Simulation summary

| crystal | space group | case | lab value | theory | result |
|---|---|---|---|---|---|
| ScIn3O6 | Cm | - | - | DFT-PBE | theoretical density 6.009 g cm⁻³; nearest-neighbor distance averaged over all atoms 2.093 angstrom; cell length a 12.26 angstrom; b 3.307 angstrom; length of lattice vector c 6.893 angstrom; conventional-cell β 106.2 degrees |
| ThOs2 | Fd-3m | - | - | DFT-PBEsol | D(E) averaged from about 0.2 eV below to about 0.2 eV above EF 0.849 states/eV per atom; G_VRH 32.65 GPa; VRH Young's modulus 93.54 GPa; elastic stiffness coefficient c11 270.6 GPa; elastic stiffness coefficient c12 210.6 GPa; elastic stiffness coefficient c44 34.54 GPa |
| AlB7N8 | Fmm2 | at 0.5 GPa | - | PBE+D3(BJ) | atomic volume 9.3 Å³/atom |
| cubic perovskite SrTiO3 | - | +3% uniaxial strain along [111], other dimensions held | SrTiO3 (Pm-3m): electron mass 1.5 mₑ (a cyclotron mass, at a low temperature, by quantum oscillations, on electron-doped single crystals) | DFT-PBE | me* 0.59 m0 |
| Sr2NbTiO6 | P4/mmm | at 4 GPa | - | DFT-PBEsol | change in cell volume -2.042 % |
| FePtPdNi | P2/m | +4.5% uniaxial strain along [100], other dimensions held | - | DFT (LDA) | D(E) averaged from about 0.2 eV below to about 0.2 eV above EF 1.183 states/eV per atom; Fermi-surface average of vF 2.820 10⁵ m/s; electron spin polarization in an energy window around EF -61.38 %; highest spin moment of any atom 2.957 μ_B |
| EuY2O4 | Fd-3m | - | - | PBE+U | ΔEf -3.75 eV atom⁻¹ |
| 4H-Si | - | - | Si (Fd-3m): volume 20.02 Å³/atom (diffraction) | DFT-PBE | atomic volume 20.4 Å³/atom |